DFT results

Task: estimate the WC result for Ca$_{2}$Pt$_{5}$AuAl$_{4}$ (Cmmm) (under uniaxial strain of +1.5% in the [001] direction, other dimensions fixed).
Answer: stress along the uniaxial loading direction (positive for tension) 3.966 GPa

Q: What does DFT-HSE06 give for ordered CdS$_{0.375}$Se$_{0.625}$ (R3m)?
A: The calculated minimum direct energy gap is 1.538 eV.

Q: What does DFT-PBEsol give for Cd$_{2}$ZnTe$_{3}$ (P3m1) (+0.5% isotropic strain within the (0001) plane)?
A: The lowest optical phonon frequency at Γ (imaginary shown as negative) is 27.04 cm⁻¹.

Q: What does DFT-PBEsol give for InB$_{4}$PSb$_{2}$As$_{2}$ (P1)?
A: The bulk modulus B$_{0}$ is 104 GPa.

Q: What does r2SCAN-L give for ordered Ba$_{0.5}$Sr$_{0.5}$F (R-3m) (+3% isotropic strain within the (0001) plane)?
A: The mean density of states in a window of roughly ±0.2 eV centred on E$_{F}$ is 0.247 states/eV per atom, the mean Fermi velocity ⟨v$_{F}$⟩ is 2.664 10⁵ m/s, the E$_{strain}$ is 9.094 meV/atom and the average in-plane stress (σ$_{xx}$ + σ$_{yy}$)/2 (tensile > 0) is 1.943 GPa.

Q: What does rVV10 give for MnCoS$_{2}$ (P-4m2)?
A: The bulk modulus B$_{0}$ is 50 GPa.

Task: estimate the DFT-PBEsol result for rock salt NaBr (Fm-3m).
Answer: enthalpy of formation -1.68 eV per atom
In experiments on NaBr (Fm-3m), the formation enthalpy is -361 kJ/mol, or -1.871 eV/atom (compiled standard enthalpy).

Q: What does HSEsol give for LaNiO$_{2}$ (P4/mmm) ((001) biaxial strain, ε$_{∥}$ = -2.4%, ε$_{⊥}$ = 0) (remark: doubtful; without LO-TO splitting)?
A: The maximum zone-center phonon frequency (no LO-TO splitting) is 652 cm⁻¹.

Task: estimate the DFT (LDA) result for Sr3ZrAl2O9 (P-3m1).
Answer: volume 11.5 Å³ per atom

Q: What does PET-OMat-S (machine-learned potential) give for ScRhNiZn (F-43m)?
A: The volume is 14.5 Å³ per atom.

Task: estimate the DFT-PBEsol result for Ga4PSb3 (Cmmm) (remark: without LO-TO splitting).
Answer: maximum zone-center phonon frequency (no LO-TO splitting) 202 cm⁻¹

Task: estimate the DFT-r2SCAN result for Nb$_{5}$Pt (Cmmm) (remark: without LO-TO splitting).
Answer: maximum zone-center phonon frequency (no LO-TO splitting) 241 cm⁻¹

Q: What does DFT-r2SCAN give for Hf$_{8}$Rh$_{2}$AgAu (I4/mmm) (-3% isotropic strain within the (110) plane)?
A: The mean density of states in a window of roughly ±0.4 eV centred on E$_{F}$ is 0.556 states/eV per atom, the E$_{strain}$ is 24.59 meV/atom and the average in-plane stress (σ$_{xx}$ + σ$_{yy}$)/2 (tensile > 0) is -6.768 GPa.

Task: estimate the DFT-r2SCAN result for Zr$_{2}$PtH$_{2}$ (I4/mmm).
Answer: volume 13.0 Å³ per atom

Task: estimate the DFT-HSE06 result for Cd3ZnTe3S (Pmm2) (+2% uniaxial strain along [001], other dimensions held) (remark: without LO-TO splitting).
Answer: maximum zone-center phonon frequency (no LO-TO splitting) 247 cm⁻¹

Task: estimate the DFT-HSE06 result for ZnPd$_{2}$In (Fm-3m).
Answer: lowest optical phonon frequency at Γ (imaginary shown as negative) 111.5 cm⁻¹

Q: What does DFT-PBEsol give for Pb$_{3}$ZnSe$_{3}$Te (R3m) (in the Pb$_{3}$CdSe$_{3}$Te lattice) (remark: doubtful: the cell's symmetry or starting geometry may have kept it from a lower structure)?
A: The calculated E$_{gap}$ is 0.16 eV.

Q: What does DFT-r2SCAN give for ordered Hg$_{0.25}$Mg$_{0.75}$Se (P-43m)?
A: The hole conductivity effective mass (directional harmonic mean) is 0.430 m_0.

Q: What does DFT-PBEsol give for AuPd$_{2}$Sn (P3m1)?
A: The elastic constant C$_{13}$ is 137.9 GPa, the elastic constant C$_{33}$ is 205.5 GPa, the elastic constant C$_{44}$ is 27.03 GPa, the unscreened plasma energy averaged over polarisation directions is 5.301 eV, the ħω_p,ab is 5.491 eV and the intraband plasma energy for polarisation parallel to the c axis is 4.899 eV.

Q: What does DFT-r2SCAN give for YLi$_{5}$F$_{8}$ (I-4m2) (remark: without LO-TO splitting)?
A: The maximum zone-center phonon frequency (no LO-TO splitting) is 560 cm⁻¹.

Task: estimate the DFT-r2SCAN result for SrAuSF (P4/nmm).
Answer: crystallographic density D$_{x}$ 7.451 g cm⁻³, mean nearest-neighbour (NN) spacing 2.604 Å, unit-cell parameter a 4.058 Å, c 9.087 Å and ⟨d$_{NN}$⟩ (Au site, 4-fold coordination) 2.729 Å

Q: What does DFT-PBEsol give for CdPt$_{2}$In (Pmm2)?
A: The bulk modulus B$_{0}$ is 164 GPa.

Q: What does DFT-PBEsol give for Y$_{3}$Au$_{2}$Ga (P4/mmm)?
A: The volume is 22.3 Å³ per atom.

Task: estimate the HISS result for InGeI$_{2}$Br (Cm).
Answer: calculated E$_{gap}$ 2.28 eV

Task: estimate the DFT-r2SCAN result for SrCdBiF (P4/nmm).
Answer: calculated E$_{gap}$ 0.84 eV

Task: estimate the DFT-r2SCAN result for Li$_{2}$ZrP$_{2}$ (P-3m1).
Answer: enthalpy of formation -1.09 eV per atom

Task: estimate the PET-OMat-S (machine-learned potential) result for Ta$_{4}$ZnPd$_{5}$ (Cmmm).
Answer: enthalpy of formation -0.27 eV per atom

Q: What does N12 give for ordered Zr$_{2}$NTe$_{0.5}$Se$_{0.5}$ (P-6m2)?
A: The volume is 16.1 Å³ per atom.

Q: What does DFT-PBEsol give for Ta$_{4}$Pt$_{3}$ (P6/mmm)?
A: The enthalpy of formation is -0.49 eV per atom.

Q: What does DFT-PBEsol give for Sr2Pb (Fm-3m) (remark: without LO-TO splitting)?
A: The maximum zone-center phonon frequency (no LO-TO splitting) is 108 cm⁻¹.

Q: What does DFT (LDA) give for ScAlN2 (P4/mmm)?
A: The calculated E$_{gap}$ is 0.49 eV.

Q: What does rev-vdW-DF2 give for geversite (PtSb$_{2}$) (-0.75% isotropic strain within the (001) plane)?
A: The calculated E$_{gap}$ is 0.00 eV.
Measurements on unstrained PtSb2 (pyrite, Pa-3) find a band gap of 0.1 eV (indirect, optical absorption).